DFT results

Cu₃SbSe₃ in Pnma / optB86b-vdW / ΔHf: -0.12 eV per atom [observed: formation enthalpy -164 kJ/mol (at 298 K, by electromotive force measurements)]
FeI₂ in P-3m1 / MS2 / a-axis length: 3.837 angstrom / unit cell dimension c: 6.979 angstrom [observed: a = 4.04, c = 6.74 Å (CdI2 type)]
RbCuZrS3 in Cmcm / HSE06+D3 / calculated energy gap: 1.47 eV [observed: band gap 1.44 eV (diffuse reflectance)]
calcite-type MgCO₃, after r2SCAN+rVV10 structural relaxation / r²SCAN (remark: of the electrons alone, at long wavelengths) / refractive index n: 1.63 / birefringence: 0.177 [observed: refractive index 1.65 (magnesite, orientation-averaged, visible, relative to air), size of the birefringence 0.2 (magnesite, at 589 nm)]
CsCdAuS₂ in Cmme / vdW-DF2 / calculated energy gap: 1.73 eV [observed: CsCdAuS2 (phase not stated): band gap 3.0 eV]
Tl in P6₃/mmc / r²SCAN+D4 / longitudinal acoustic velocity (vL): 1.93 km s⁻¹ / shear wave velocity: 0.736 km s⁻¹ / Debye temp.: 78.2 K [observed: longitudinal speed of sound 1630 m/s (hcp), transverse speed of sound 480 m/s, Debye temperature 79 K (hcp)]
Tl₃AsSe₃ in R3m / vdW-DF3-opt2 / atomic volume: 28.9 Å^3/atom [observed: volume 28.50 Å³/atom (diffraction)]
ZnMn2O4 in I41/amd / HSE06+D3 / a-axis length: 5.675 angstrom / unit cell dimension c: 9.213 angstrom [observed: a = 5.72, c = 9.225 Å (tetragonal distorted spinel)]